Simulation summary

| crystal | symmetry | system | theory | remark | result | experiment |
|---|---|---|---|---|---|---|
| HfTaSi2 | Cmmm, orthorhombic | - | r²SCAN | doubtful | density of states within about 0.2 eV of the Fermi level 0.470 states/eV per atom | - |
| ZrTaNb2N4 | P3m1 | +1.2% biaxial strain in the (0001) plane | PBE | - | density of states within about 0.2 eV of the Fermi level 0.232 states/eV per atom | - |
| Ir2GaSn | P-6m2, hexagonal | - | PBEsol | doubtful | density of states within about 0.2 eV of the Fermi level 0.352 states/eV per atom | - |
| LuNiFeO4 | R3m | - | PBE | doubtful | density of states within about 0.2 eV of the Fermi level 0.637 states/eV per atom; spin polarisation near the Fermi level -78.28 % | - |
| Zr3C2 | P6_3/mmc, hexagonal | - | PBEsol | - | density of states within about 0.2 eV of the Fermi level 0.215 states/eV per atom | - |
| Sr2TiNbO6 | P4/mmm, tetragonal | -1% equibiaxial strain in (001) | RPBE | doubtful: the k-mesh, or the interpolation on it, may be too coarse | density of states within about 0.2 eV of the Fermi level 0.204 states/eV per atom | - |
| SnSb2P2I2 | R3m, rhombohedral | - | PBE | - | density of states within about 0.2 eV of the Fermi level 0.607 states/eV per atom | - |
| CoNiC2 | P4/mmm, tetragonal | - | r²SCAN | - | density of states within about 0.2 eV of the Fermi level 0.491 states/eV per atom; mean Fermi velocity 5.429 10⁵ m/s; spin polarisation near the Fermi level -12.00 %; largest spin moment on one atom 0.953 μB | - |
| Co3NiSi4 | R3, rhombohedral | in the unit cell of Co3PtSi4 | r²SCAN | - | density of states within about 0.2 eV of the Fermi level 0.417 states/eV per atom | - |
| LaY | P-6m2, hexagonal | - | PBE | - | density of states within about 0.2 eV of the Fermi level 1.833 states/eV per atom; mean Fermi velocity 2.742 10⁵ m/s | - |
| CsCl-type TaMo | - | +1.5% equibiaxial strain in (111) | PBE | - | density of states within about 0.2 eV of the Fermi level 0.652 states/eV per atom; mean Fermi velocity 7.290 10⁵ m/s; energy relative to the unstrained cell 6.551 meV/atom; mean in-plane stress, positive in tension 4.417 GPa | - |
| Cu2NI | I-4m2, tetragonal | under 6 GPa pressure | PBE | - | density of states within about 0.2 eV of the Fermi level 0.634 states/eV per atom; mean Fermi velocity 3.576 10⁵ m/s | - |
| Ta2HfC3 | I4/mmm, tetragonal | in the unit cell of Ta2NbC3 | AM05 | - | density of states within about 0.2 eV of the Fermi level 0.273 states/eV per atom | - |
| Fe2Co2N | P4/mmm | at 10 GPa | vdW-DF-C09 | - | density of states within about 0.2 eV of the Fermi level 0.961 states/eV per atom; spin polarisation near the Fermi level -23.43 %; largest spin moment on one atom 2.191 μB | - |
| fcc calcium | Fm-3m, cubic | under 4 GPa pressure | vdW-DF-cx | - | density of states within about 0.2 eV of the Fermi level 1.008 states/eV per atom | - |
| MoTa2NbC4 | Pmm2, orthorhombic | under 5 GPa pressure | r2SCAN+rVV10 | - | density of states within about 0.2 eV of the Fermi level 0.582 states/eV per atom | - |
| HfZrVSe6 | - | nanosheet | PBEsol | - | density of states within about 0.2 eV of the Fermi level 0.661 states/eV per atom; spin polarisation near the Fermi level 35.84 %; largest spin moment on one atom 1.668 μB | - |
| TlBi | Pm-3m, cubic | - | r²SCAN | - | density of states within about 0.2 eV of the Fermi level 0.532 states/eV per atom; mean Fermi velocity 12.04 10⁵ m/s | - |
| TiSnSe4 | - | nanosheet | PBEsol | - | density of states within about 0.2 eV of the Fermi level 0.204 states/eV per atom | - |
| TiTaSe2Te2 | Pm, monoclinic | - | PBEsol | - | density of states within about 0.2 eV of the Fermi level 0.543 states/eV per atom | - |
| TiWMoAl | F-43m, cubic | - | PBE | - | density of states within about 0.2 eV of the Fermi level 1.068 states/eV per atom; mean Fermi velocity 2.410 10⁵ m/s; Drude plasma energy (mean over directions) 3.544 eV; resistivity times mean free path, ρλ (mean over directions) 12.11 10⁻¹⁶ Ω m² | - |
| MnCoNi | P3m1, trigonal | - | r²SCAN | doubtful | density of states within about 0.2 eV of the Fermi level 1.630 states/eV per atom; mean Fermi velocity 2.611 10⁵ m/s | - |
| bcc tungsten | - | - | PBE | - | density of states within about 0.2 eV of the Fermi level 0.447 states/eV per atom; mean Fermi velocity 7.998 10⁵ m/s | - |
| rock-salt CrN | Fm-3m | - | RPBE | not the ground state | density of states within about 0.2 eV of the Fermi level 0.960 states/eV per atom; mean Fermi velocity 2.181 10⁵ m/s; spin polarisation near the Fermi level 75.74 %; shear modulus (Hill average) 115.7 GPa; Young's modulus (Hill average) 292.5 GPa; elastic constant C11 376.1 GPa | Young's modulus = 400 GPa (298 K); CrN (Fm-3m): C11 = 540 GPa (film, X-ray diffraction strain analysis of a polycrystalline coating) |
| RuCoNiSi6 | I4mm | - | r²SCAN | - | density of states within about 0.2 eV of the Fermi level 0.329 states/eV per atom | - |
| α-tin monoxide | P4/nmm, tetragonal | - | LDA | - | density of states within about 0.2 eV of the Fermi level 0.073 states/eV per atom | - |
| ZnZr2 | I4/mmm, tetragonal | in the unit cell of AuZr2 | PW91 | - | density of states within about 0.2 eV of the Fermi level 1.107 states/eV per atom; mean Fermi velocity 3.145 10⁵ m/s | - |
| Ti9Nb | P-6m2, hexagonal | - | rev-vdW-DF2 | - | density of states within about 0.2 eV of the Fermi level 1.276 states/eV per atom | - |
| GePb3C3Sn | Pm | - | PBE | - | density of states within about 0.2 eV of the Fermi level 0.183 states/eV per atom | - |
| InAlPBr | P4mm, tetragonal | - | rev-vdW-DF2 | - | density of states within about 0.2 eV of the Fermi level 0.376 states/eV per atom; mean Fermi velocity 4.554 10⁵ m/s | - |
| α-gallium | - | +1% [010] uniaxial strain | PBEsol | - | density of states within about 0.2 eV of the Fermi level 0.212 states/eV per atom; mean Fermi velocity 8.051 10⁵ m/s; energy relative to the unstrained cell 0.651 meV/atom; uniaxial stress, positive in tension 1.127 GPa | - |
| Hg4SnSe4Te | R3m | on the lattice of Cd4SnSe4Te | PBE | doubtful | density of states within about 0.2 eV of the Fermi level 0.302 states/eV per atom | - |